DFT (r2SCAN) run on ScRu2P2 (I4/mmm) finished: computed band gap = 0.0 eV
BLYP run on intermetallic V₃Re₅ (No. 123) finished: formation energy = -0.2 eV/atom
SOGGA11 run on CaSiSeO6 (P312) (remark: doubtful: it includes the strain energy of another functional's geometry) finished: formation energy = -1.7 eV/atom
DFT (PBEsol) run on Ca2P2O7 (C2/m) finished: lowest optical phonon at the zone centre (negative if imaginary) = 94.88 cm⁻¹, mean electronic relative permittivity = 2.803, long-wavelength refractive index (mean over directions) = 1.674; vs experimental value: Ca2P2O7 (phase not stated): refractive index 1.6
r²SCANh run on SrZrO₃ (strontium zirconium oxide) (No. 161), using the CaZrO₃ cell parameters finished: computed band gap = 5.4 eV
DFT (r2SCAN) run on intermetallic RhSn₂ (No. 225), -2% (001) biaxial strain finished: volume = 21 Å³/atom; vs experimental value: unstrained RhSn2 (I4/mcm): volume 19.25 Å³/atom (diffraction)
DFT (r2SCAN) run on RuNi₃Si₈ (ruthenium nickel silicide) (No. 221), +1.6% (001) biaxial strain finished: resistivity from phonons at 300 K (in the basal plane) = 14.79 μΩ cm, resistivity from phonons at 300 K (along c) = 17.43 μΩ cm, electron-phonon coupling constant λ = 0.289, electrons' mean free path at 300 K = 13.89 nm
DFT (PBEsol) run on Mg₂Sr₂SiGe (No. 26) finished: volume = 25 Å³/atom
HSE12s run on intermetallic AlNi₂Cu₃ (No. 191) finished: lowest optical phonon at the zone centre (negative if imaginary) = -107.6 cm⁻¹
DFT (PBEsol) run on HfGaZn (Imma) finished: volume = 16 Å³/atom
PET-OMat-S (machine-learned potential) run on MgScZn4 (Pmmm) finished: bulk modulus = 65 GPa
WC run on Rb₃LuCl₆ (rubidium lutetium chloride) (No. 148) finished: computed smallest direct gap = 5.455 eV